Calculated properties

With PBEsol, we obtain for SrSiVBiO$_{8}$ [P3] a volume of 13 Å³ per atom. With PBEsol, we obtain for cerium bromide [P6$_{3}$/m] a volume of 30 Å³ per atom. Calculations on Mo$_{2}$NbVSe$_{8}$ [Pmm2] with r²SCAN+D3(BJ) yield a volume of 21 Å³ per atom. Calculations on CoPtNi$_{5}$ [R3m] with PET-OMat-S (machine-learned potential) yield a volume of 12 Å³ per atom. Calculations on Rh$_{3}$Mg$_{2}$In [P4/mmm] with HSE06 yield a volume of 15 Å³ per atom. With PBEsol, we obtain for rubidium lithium molybdate [P6$_{3}$] a volume of 18 Å³ per atom. With PBEsol, we obtain for Th$_{4}$Cu$_{3}$AgAs$_{4}$O$_{4}$ [I$\bar{4}$2m] a volume of 17 Å³ per atom. Calculations on Ni$_{3}$Pt$_{3}$Al$_{2}$ [Fmmm] with r²SCAN yield a volume of 13 Å³ per atom. With PBEsol+D3(BJ), we obtain for BaCuAgO$_{2}$ [C2/c] a volume of 16 Å³ per atom. Calculations on Y2SeSTe [Imm2, orthorhombic] with LDA yield a volume of 29 Å³ per atom. With SevenNet-0 (machine-learned potential), we obtain for lanthanum fluorosulfide [P$\bar{6}$m2] a volume of 20 Å³ per atom. As measured, LaSF (P4/nmm) has a volume of 18.96 Å³/atom (diffraction). With HISS, we obtain for Pd$_{3}$Se$_{4}$ [C2/m] a volume of 19 Å³ per atom. Calculations on SrMg6Zn4 [P-6m2] with PET-OMAD-S (machine-learned potential) yield a volume of 21 Å³ per atom. Calculations on KBiTe2 [R-3m] with PBEsol yield a volume of 36 Å³ per atom. Calculations on Mn$_{3}$Co [P6$_{3}$/mmc] with r²SCAN yield a volume of 10 Å³ per atom. With r²SCAN+D4, we obtain for Sr5N2Se2 [C2/m] a volume of 26 Å³ per atom. With PET-MAD-S 1.6 (machine-learned potential), we obtain for Nb$_{2}$Pd [I4/mcm] a volume of 18 Å³ per atom. With r²SCAN, we obtain for Cu$_{2}$GaAsSe$_{4}$ [I$\bar{4}$2m] a volume of 23 Å³ per atom. With r²SCAN+D4, we obtain for Ag$_{3}$Cu [P$\bar{6}$m2] a volume of 16 Å³ per atom. With r²SCAN+D3(BJ), we obtain for half-Heusler LiZnAs [F-43m] a volume of 17 Å³ per atom. With PET-OMAD-S (machine-learned potential), we obtain for Ca$_{3}$Cu$_{3}$Ga$_{6}$Sn$_{2}$Si [C2] a volume of 19 Å³ per atom. Calculations on Ba$_{2}$In$_{5}$Al$_{2}$Ga [P$\bar{4}$m2] with PBEsol yield a volume of 26 Å³ per atom. Calculations on tungsten digermanide [P6$_{2}$22] with r²SCAN yield a volume of 15 Å³ per atom. With MACE-MPA-0 (machine-learned potential), we obtain for Y$_{2}$RhSn [P2$_{1}$/m] a volume of 25 Å³ per atom. Calculations on Fr3CuAg2Sb2 [C2/m] with HSE06 yield a volume of 39 Å³ per atom. Calculations on Al$_{2}$Te$_{2}$ClI [P1] with rev-vdW-DF2 yield a volume of 34 Å³ per atom. With PET-MAD-S 1.6 (machine-learned potential), we obtain for Au$_{6}$MgCu$_{7}$ [Amm2] a volume of 15 Å³ per atom. Calculations on Rb$_{2}$SrSnTe$_{4}$ [I$\bar{4}$2m] with HSE06 yield a volume of 40 Å³ per atom. Calculations on Mg$_{2}$Cd$_{3}$Hg$_{3}$Se$_{2}$Te$_{6}$ [P1] with PET-MAD-S 1.6+D3(BJ) (machine-learned potential) yield a volume of 33 Å³ per atom. With HSE06, we obtain for Ti$_{3}$AlN [Cmcm] a volume of 14 Å³ per atom. With PET-OMat-S (machine-learned potential), we obtain for CaEuFe$_{4}$Si$_{4}$ [Cmmm] a volume of 16 Å³ per atom. Calculations on Mg4NiPtS8 [C2/m] with r²SCAN yield a volume of 19 Å³ per atom.